Calculated properties

hexagonal AgNaSe (P6_3/mmc); PBEsol; C44: 11.70 GPa; isotropic Poisson ratio (VRH): 0.332; polycrystalline longitudinal sound velocity: 3.207 km/s; polycrystalline transverse sound velocity: 1.609 km/s; elastic Debye temperature θD: 192.1 K
orthorhombic HfTa2W3 (Cmmm); SOGGA11; ΔEf: 0.0 eV per atom
cubic Ru2SiZr (Fm-3m), -1% uniaxial strain along [001]; r²SCAN; crystallographic density Dx: 9.090 g/cm^3; avg. NN distance rNN: 2.672 Å; minimum first-shell distance around Ru: 2.672 Å; distance from Ru to its farthest first-shell neighbor: 2.672 Å; average lateral strain: 0.251 %
cubic AlCuHfNi (F-43m); SevenNet-l3i5 (machine-learned potential); incompressibility: 118 GPa
tetragonal Nb2TaW3 (P4/mmm); r²SCAN; bulk resistivity at room temperature: 6 μΩ-cm
tetragonal GeRh2Ti (I4/mmm); PBEsol (remark: doubtful: it relaxed to a cell whose proportions differ from the given one's by over 8%); DOS within ~0.4 eV of EF: 0.511 states/eV per atom; frequency of the highest optical mode at Γ in the computed cell: 310.6 cm^-1
rhombohedral Co2PdSn4 (R-3m); r2SCAN+rVV10; DOS within ~0.2 eV of EF: 0.557 states/eV per atom
rhombohedral BiI6InK2 (R3); r²SCAN; volume per atom: 47 Å3/atom
monoclinic CdO3Sn (P2_1/m), -0.75% uniaxial strain along [010]; PBEsol; calculated band gap Eg: 0.8 eV; vs measured: unstrained CdO3Sn (Pnma): optical gap = 3.0 eV (at an unstated temperature)
Na2Se (P-3m1); HSE03 (remark: without LO-TO splitting); maximum zone-center phonon frequency (no LO-TO splitting): 185 cm^-1
tetragonal AlGaN4Sc2 (P4/mmm), at 3 GPa; HSE06; lattice constant a: 3.055 Å; lattice parameter c: 8.671 Å; crystallographic density Dx: 4.979 g/cm^3; avg. NN distance rNN: 2.129 Å; minimum first-shell distance around Sc: 2.139 Å; distance from Sc to its farthest first-shell neighbor: 2.196 Å
AlIn5P6 (P-31m); vdW-DF3-opt2; DOS within ~0.4 eV of EF: 0.381 states/eV per atom; frequency of the highest optical mode at Γ in the computed cell: 263.3 cm^-1
GaAlPSb (Pmm2); r²SCAN; hole effective mass (harmonic mean over directions): 0.197 m₀; Voigt–Reuss–Hill shear modulus: 41.74 GPa; Young's modulus (Voigt–Reuss–Hill average): 104.1 GPa; isotropic Poisson ratio (VRH): 0.247; HV (empirical estimate): 6.303 GPa
MnNi2Ga (P4/mmm), on the lattice of MnIr2Ga; PBEsol; lowest optical-branch frequency at the BZ center (negative for an imaginary mode): 73.34 cm^-1
cubic GeMg6O8 (Fm-3m); PBEsol; incompressibility: 145 GPa
trigonal Cd2MgS3 (P3m1), -3% biaxial strain in the (0001) plane; PBEsol; calculated smallest direct gap: 1.344 eV
orthorhombic AlP (Cmc2_1); HSE06; calculated band gap Eg: 2.7 eV; vs measured: AlP (F-43m): band gap = 2.45 eV (300 K, indirect)
ZrCo3B (Pm-3m), on the lattice of ZrRh3B; HSE12s (remark: doubtful); lowest optical-branch frequency at the BZ center (negative for an imaginary mode): 133.6 cm^-1
rhombohedral Ge2Pb2STe3 (R3m); r²SCAN; calculated band gap Eg: 0.9 eV
orthorhombic AsB5N3P (Imm2), +1.5% shear strain between [001] and [100]; HSE06; calculated band gap Eg: 1.2 eV
MoPt (Pmma), +2.4% shear strain between [010] and [001]; vdW-DF3-opt2; DOS within ~0.2 eV of EF: 0.749 states/eV per atom; average vF: 3.695 10⁵ m/s; energy relative to the unstrained structure: 3.633 meV per atom; τ: 3.175 GPa
orthorhombic AlN7Sc6 (Immm), -1.6% biaxial strain in the (001) plane; PBEsol (remark: without LO-TO splitting); maximum zone-center phonon frequency (no LO-TO splitting): 700 cm^-1
monoclinic CrTa5 (C2/m); BLYP; calculated band gap Eg: 0.0 eV
tetragonal AgFe2Ni3 (P4/mmm); PBEsol; calculated band gap Eg: 0.0 eV